PBEsol run on Cd4HgTe5 (Cm), Hg_Te^{×} (site 5 of 5), 30-atom supercell, elemental reference states finished: formation enthalpy = 2.1 eV
r2SCAN run on Hf3TiBi2P2 (P3m1), Sb_Bi (next to 6 Hf), sublattice concentration 1/8 finished: DOS within ~0.4 eV of EF = 0.328 states/eV per atom
PBEsol run on CuNbO3 (P-1), (010) surface, 9.0 Å film finished: computed direct band gap = 1.220 eV [measured: bulk CuNbO3 (C2/m): smallest direct gap 2.09 eV (powder, diffuse reflectance)]
r2SCAN+SOC run on β-SrCN2 (R-3m), (10-10) surface, 3.4 Å film finished: CBM depth below vacuum = 2.2 eV
MS-B86bl run on MgOsO4(010) slab (Cmmm), slab thickness = 9.7 Å finished: γ_surf = 0.6 J/m²
PBEsol run on Mn2Fe3Pd3Ni2 (P4mm) (remark: not the ground state) finished: DOS within ~0.4 eV of EF = 0.899 states/eV per atom, spin polarization near the Fermi level = -46.14 %, maximum atom-resolved spin moment = 3.700 μB
HSE06 run on CdGeP2 chalcopyrite, Te_Cd, sublattice concentration 1/10 finished: computed largest energy gap near the Fermi level = 1.380 eV, computed E_gap (HOMO-LUMO) = 1.380 eV [measured: undoped CdGeP2 (chalcopyrite, I-42d): band gap 1.8 eV (298 K)]
r2SCAN50 run on Ca2Bi2O4IBr (Pm) (remark: doubtful: it includes the strain energy of another functional's geometry) finished: alloy formation enthalpy from the Cmcm parent compounds CaBiO2I and CaBiO2Br = 3.967 meV atom⁻¹
r2SCAN+D3(BJ) run on Mg3Cd3S4Te2 (Cm), Vac_S^{×} (site 3 of 4), 36-atom supercell, elemental reference states (remark: doubtful: it includes the strain energy of another functional's geometry) finished: formation enthalpy = 3.4 eV
r2SCAN run on Ba4SnGeO8 (Pm) finished: atomic volume = 19 Å³/atom
r2SCAN run on TiFe2Al5 (I4/mmm), Ge_Al (13-fold site), sublattice concentration 1/20 finished: a-axis lattice constant = 3.853 Å, c = 15.17 Å, average distance from the impurity site to the 13 nearest atoms = 2.772 Å, ΔV_atom/V_atom = -0.165 %
r2SCAN run on MnFeSnF6 (C2) (remark: doubtful: the cell and its end members may not have kept one structure) finished: alloy formation enthalpy from the P-31m parent compounds Mn2SnF6 and Fe2SnF6 = -5.388 meV atom⁻¹
r2SCAN run on Nb2RuTe4, (110) film, about 11 Å thick (on the ordered crystal's own axes) finished: vacuum work function = 4.7 eV
N12 run on CuAlSTe(010) slab (Cc), slab thickness = 7.9 Å finished: valence band maximum below the vacuum level = 5.0 eV
r2SCAN run on MgLa2Zn4In3 (C222), Hg_In (4-fold site), sublattice concentration 1/9 finished: DOS within ~0.4 eV of EF = 0.395 states/eV per atom
r2SCAN run on AuZnGe(110) slab (F-43m), slab thickness = 6.4 Å finished: DOS within ~0.2 eV of EF = 0.297 states/eV per atom